Calculated properties

When YZnAl4 (F-43m) is calculated with r2SCAN, the volume is 19 Å³ per atom. We ran r2SCAN on Pt$_2$NbW (Cmmm) and found that its transverse speed of sound in a polycrystal is 2.790 km/s and its elastic Debye temperature is 369.9 K. We ran r2SCAN on MoTi$_3$Si$_4$ (Pmmm) and found that its volume is 14 Å³ per atom. We ran PBEsol+SOC on manganese mononitride (I4/mmm) and found that its density of states within about 0.4 eV of the Fermi level is 0.544 states/eV per atom, its largest spin moment on one atom is 2.898 μB and its largest orbital moment on one atom, in size is 0.003 μB. In experiments on MnN (θ, tetragonally distorted rocksalt, I4/mmm), the ordered moment is 3.3 μB (for Mn, 298 K, neutron powder diffraction). We ran BEEF-vdW on Cu$_5$Hg (Amm2) and found that its volume is 14 Å³ per atom. We ran PBEsol on CdMg$_2$H$_6$ (Fm$\bar{3}$m) and found that its volume is 9 Å³ per atom. When In$_2$Al$_6$As$_6$BiSb (Cm) (+1.5% shear, axes [100] and [010]) is calculated with HSE06, the mean distance to the nearest neighbour is 2.515 Å, the shortest distance from As to its first shell of neighbours is 2.451 Å and the longest distance from As to its first shell of neighbours is 2.651 Å. When L12 Pd3Sn (Pm-3m) (-3% biaxial strain in the (001) plane) is calculated with vdW-DF-C09, the energy relative to the unstrained cell is 21.30 meV/atom and the mean in-plane stress, positive in tension is -7.866 GPa. When BiAu$_5$ (P2/m) is calculated with PBEsol, the density of states within about 0.2 eV of the Fermi level is 0.311 states/eV per atom. We ran r2SCAN on ThNa$_2$As$_2$ (P$\bar{3}$m1) (cell parameters taken from Na$_2$ThP$_2$) and found that its elastic constant C33 is 90.86 GPa, its elastic constant C44 is 30.70 GPa, its Poisson's ratio (Hill average) is 0.288, its longitudinal speed of sound in a polycrystal is 4.339 km/s, its transverse speed of sound in a polycrystal is 2.366 km/s and its elastic Debye temperature is 270.2 K. We ran sX-LDA on Ga$_2$Mg$_2$S$_5$ (P$\bar{3}$m1) (under biaxial strain of +2% in the (0001) plane, other dimensions fixed) and found that its theoretical smallest direct gap is 1.811 eV, its energy relative to the unstrained cell is 6.664 meV/atom and its mean in-plane stress, positive in tension is 3.095 GPa. We ran PBEsol on Pb$_5$Se$_4$Te (R3m) and found that its formation energy is -0.3 eV per atom. We ran PBEsol on K2NiF4-type Ca2GeO4 (I4/mmm) (-0.75% biaxial strain in the (100) plane) and found that its volume is 12 Å³ per atom. As measured, unstrained Ca2GeO4 (Pnma) has a volume of 14.46 Å³/atom (295 K, diffraction). When Mo2TiN (P63/mmc) is calculated with SevenNet-0 (machine-learned potential), the lowest optical phonon at the zone centre (negative if imaginary) is 29.10 cm⁻¹. We ran PBEsol on AsAlNSb (P3m1) and found that its theoretical band gap is 0.0 eV. We ran GLLB-SC on C2H6N10O2 (P-1) (remark: doubtful) and found that its mean electron effective mass is 3.13 electron masses. We ran r2SCAN on PtAu5 (P-62m) (-3% uniaxial strain along [1-100], other dimensions held) and found that its density of states within about 0.2 eV of the Fermi level is 0.302 states/eV per atom and its uniaxial stress, positive in tension is -8.808 GPa. We ran HSE06 on Co$_3$Re (P6$_3$/mmc) (cell parameters taken from ReIr$_3$) (remark: doubtful: the cell isn't fully relaxed) and found that its net magnetic moment is 2.0 μB per atom. We ran PBEsol on MnPt3 (P4/mmm) (remark: not the ground state) and found that its density of states within about 0.2 eV of the Fermi level is 1.133 states/eV per atom, its mean Fermi velocity is 3.915 10⁵ m/s, its spin polarisation near the Fermi level is 39.03 %, its largest spin moment on one atom is 3.380 μB and its orbital moment of the most magnetic element is 0.070 μB. Experiment gives MnPt3 (Pm-3m) an ordered moment of 3.6 μB (for Mn). When SnNiAu$_2$ (P4/mmm) is calculated with HSE06, the theoretical band gap is 0.0 eV. When InAuSr (Pnma) (+2.25% isotropic strain within the (001) plane) is calculated with r2SCAN+SOC, the density of states within about 0.4 eV of the Fermi level is 0.482 states/eV per atom. When ZrIrGa5 (P4/mmm) (-2% biaxial strain in the (001) plane) is calculated with r2SCAN (remark: doubtful), the energy relative to the unstrained cell is 8.684 meV/atom. When Pb$_4$SSe$_2$Te (F222) (+3% isotropic strain within the (110) plane) is calculated with r2SCAN, the lattice constant a is 9.090 Å, the lattice constant b is 8.637 Å, the lattice constant c is 12.81 Å, the density is 7.568 g/cm³, the mean distance to the nearest neighbour is 3.098 Å and the shortest distance from S to its first shell of neighbours is 3.074 Å. We ran rVV10 on GeH3Cl (Cmc21) (at 2 GPa) (remark: doubtful) and found that its hole mass (harmonic mean over directions) is 1.074 m_e.